Simulation summary

Pb4ZnTe5 (P3m1) by DFT-r2SCAN → theoretical band gap 1.08 eV
NaSn5 (No. 113) by DFT-r2SCAN → plasma energy in r2SCAN 4.36 eV, resistivity at 300 K of a square wire 8 nm wide in r2SCAN 35.2 μΩ cm, phonon-limited resistivity at 77 K by Ziman's formula in r2SCAN 8.54 μΩ cm, rise of the phonon-limited resistivity with temperature at 300 K in r2SCAN 0.341 % per K, Drude lifetime of the electrons at 300 K in r2SCAN 6.7 fs, ratio of the highest to the lowest resistivity by direction 10.55
HfMoSi (No. 189) by DFT-r2SCAN → magnetic moment 0.19 μB/atom
KNa5H4F2 (No. 12) by r2SCAN+rVV10 → density 1.90 g/cm³, energy above competing phases 43 meV/atom, cohesive energy 2.63 eV/atom
GaAsO4 (No. 82) by DFT-HSE06 → theoretical band gap 5.73 eV
Li2Ba3Au4 (No. 139) by DFT-r2SCAN → least plasma energy over polarisations 3.59 eV, share of sunlight that a flat surface absorbs 39 %, plasmonic quality −ε1/ε2 at 633 nm 1.20, reflectance at 633 nm 64 %, share of daylight that a film 10 nm thick passes 64 %
TlBiTi2O6 (No. 160) by DFT-HSE06 → electronic permittivity 5.79, lowest optical vibration at Γ 28 cm⁻¹, highest vibration at Γ, with the longitudinal shift 847 cm⁻¹
BiFeO3 (No. 161) by DFT (LDA) → formation energy -1.43 eV/atom
LiSbO2 (No. 15) by r2SCAN, of the electrons alone, at long wavelengths → refractive index 2.191, birefringence 0.351
ZnTe (Cmcm) by r2SCAN+rVV10 → formation energy -0.26 eV/atom [lab value: ZnTe (zincblende, F-43m): formation enthalpy = -120.5 kJ/mol, or -0.6244 eV/atom (298 K)]
Rb2AgVSe4 (Fddd) by DFT-HSE06 → theoretical least direct gap 2.10 eV
LuYRh2 (No. 225) by DFT-PBE → formation energy -0.88 eV/atom
BaPd2Sb2 (P4/nmm) by DFT-r2SCAN → volume 24.6 Å³/atom
LiCeNS (P4/nmm) by DFT-HSE06 → theoretical least direct gap 2.44 eV
Li3Cu3Nb2S8 (I213) by DFT-r2SCAN → volume 23.7 Å³/atom
Ga2O3 (Cmc21) by r2SCAN+rVV10 → formation energy -2.01 eV/atom [lab value: Ga2O3 (β, monoclinic, C2/m): formation enthalpy = -1089.1 kJ/mol]
Ge2SiC3 (No. 36) by DFT-r2SCAN → static dielectric constant 10.4
NaAlB2O5 (No. 1) by r2SCAN+rVV10 → magnetic moment 0.00 μB/atom
SrS2O7 (P1) by a learned potential, on a structure that the potential relaxed and DFT didn't → volume by a learned potential, on a structure that it relaxed and DFT didn't 14.80 Å³ per atom, formation energy by a learned potential, on a structure that it relaxed and DFT didn't -2.028 eV per atom, energy above rivals by a learned potential, on a structure that it relaxed and DFT didn't 25 meV per atom
Nb3S4 (No. 176) by r2SCAN+rVV10 → formation energy -1.31 eV/atom
Na2Pt(BO3)2 (R-3) by DFT-r2SCAN → ratio of the best direction's lattice thermal conductivity to the worst's at 300 K by the Boltzmann equation in r2SCAN 1.97, lattice thermal conductivity in its worst direction at 300 K by the Boltzmann equation in r2SCAN 4.85 W/(m K), mean width of the phonons, as a share of their frequency, at 300 K by the Boltzmann equation in r2SCAN 1.7 %, lattice thermal conductivity in its best direction at 300 K by the Boltzmann equation in r2SCAN 9.56 W/(m K), free path beyond which half of the heat is carried at 300 K by the Boltzmann equation in r2SCAN 29.3 nm, mean lattice thermal conductivity with one isotope of each element at 300 K by the Boltzmann equation in r2SCAN 8.08 W/(m K)
cubic perovskite CsMgCl3 (Pm-3m) by r2SCAN+rVV10 → theoretical least direct gap 5.28 eV [lab value: CsMgCl3 (P63/mmc): band gap = 8.5 eV]
Sr3O2I2 (No. 12) by DFT-r2SCAN → electronic permittivity by r2SCAN 3.65
LaSBr (No. 14) by DFT-r2SCAN → magnetic moment 0.00 μB/atom
ZnInGaS4 (No. 82) by DFT-HSE06 → theoretical least direct gap 3.05 eV, density 3.88 g/cm³, energy above competing phases -3 meV/atom
LiGeBr3 (Pnma) by r2SCAN+rVV10 → energy above competing phases 3 meV/atom
alpha-UO3 (P-3m1) by r2SCAN+D4 → density 9.34 g/cm³, energy above competing phases 44 meV/atom [lab value: density = 8.34 g/cm³ (α, hexagonal, X-ray)]
K2ReH9 (P-62m) by DFT-r2SCAN → hydrostatic piezoelectric coefficient 0.0 pC/N, largest piezoelectric shear coefficient 16.8 pC/N, largest coupling of a shear thickness vibration 4.0 %
K2Na4Te5 (Immm) by DFT-r2SCAN → formation energy -0.93 eV/atom
CsF3 (R-3m) by DFT-r2SCAN → electronic permittivity 2.78
CsHfOF3 (No. 47) by r2SCAN+rVV10 → formation energy -3.67 eV/atom
MgH2 (Pa-3), temperature: 300, carriers: holes, doping: 19 by DFT-r2SCAN → holes' deformation potential 1.5 eV, electronic permittivity, as AMSET was given it 4.1